With HSE06, we obtain for rhombohedral In3GaN4 (#160) a calculated bandgap energy of 0.8 eV.

Calculations on triclinic In4AlGaN4Sb2 (#1) with M06-SX yield a calculated bandgap energy of 0.0 eV.

With DD-PBE0, we obtain for monoclinic SiAs (P = 6 GPa) a calculated bandgap energy of 0.6 eV. In experiments on SiAs (C2/m) at ambient pressure, the band gap is 1.45 eV (powder, diffuse reflectance).

Calculations on Ba2CoAgC (P4/mmm) (at 6 GPa) with HSE12s+SOC yield a calculated bandgap energy of 0.0 eV.

Calculations on rhombohedral In2TeS (#160) with LDA yield a calculated bandgap energy of 0.0 eV.

With HSE06+D3(BJ), we obtain for monoclinic Hf2SSe3 (#6) a calculated bandgap energy of 1.2 eV. As measured, Hf2SSe3 (alloy, P-3m1) has a band gap of 1.35 eV (300 K, optical absorption edge).

Calculations on hexagonal HfZr2B6 (#191) with HSE12 yield a calculated bandgap energy of 0.0 eV.

Calculations on trigonal PtTe2 (#164) with HSE12+SOC yield a calculated bandgap energy of 0.0 eV. As measured, PtTe2 (layered 1T, P-3m1) has a band gap of 0.5 eV (monolayer, scanning tunneling spectroscopy).

With HSE06, we obtain for scheelite-type YVO4 (biaxially strained by -1% in the (100) plane) a calculated bandgap energy of 4.4 eV. Experiment gives unstrained YVO4 (I41/amd) a band gap of 3.7 eV (phosphor host, Eu activated).

With HISS, we obtain for monoclinic Ag2Ga2SSe3 (#5) a calculated bandgap energy of 2.2 eV.

With HSE06, we obtain for tetragonal PdAuAgIn (#119) (biaxially strained by -3.6% in the (100) plane) a calculated bandgap energy of 0.0 eV.

Calculations on cubic CdSe (#216) (biaxially strained by +2% in the (110) plane) with LDA yield a calculated bandgap energy of 0.2 eV. When unstrained CdSe (zincblende, F-43m) is measured, the band gap is 1.7 eV (300 K).

With r2SCAN+SOC, we obtain for monoclinic Ca2Li3Ga (#8) a calculated bandgap energy of 0.0 eV.

Calculations on tetragonal IrGe (#129) with HSE06 yield a calculated bandgap energy of 0.0 eV. In the lab, IrGe (Pnma) shows a band gap of 0 eV (a metal, no gap).

Calculations on HfZrTi2Ta4Ge4 (Amm2) (at 4 GPa) with PBEsol yield a calculated bandgap energy of 0.0 eV.

Calculations on monoclinic W2SeS2Te (#8) (uniaxial [001] strain of +0.5%) with HSE12s yield a calculated bandgap energy of 0.7 eV.

With GLLB-SC, we obtain for Ga2BAs3 (I-4m2) (+3% biaxial strain in the (001) plane) a calculated bandgap energy of 0.8 eV.

With HSE06, we obtain for tetragonal Mg3BN3 (#123) (uniaxial [001] strain of +1.2%) a calculated bandgap energy of 1.3 eV.

Calculations on Zn3AsBr3 (Pm) with HSE06 yield a calculated bandgap energy of 2.1 eV.

With DD-r2SCANH, we obtain for orthorhombic GeSi4C5 (#44) a calculated bandgap energy of 2.5 eV.

Calculations on tetragonal LaRu2Sb2 (#139) with HSE06 yield a calculated bandgap energy of 0.0 eV.

Calculations on RbLiZn3O4 (Cm) with HSE06 yield a calculated bandgap energy of 3.4 eV.

Calculations on TiTe2S (P21/m) with r2SCAN+D3(BJ)-ATM yield a calculated bandgap energy of 0.0 eV.

Calculations on Zr2CdN (Cmcm) with HISS yield a calculated bandgap energy of 0.0 eV.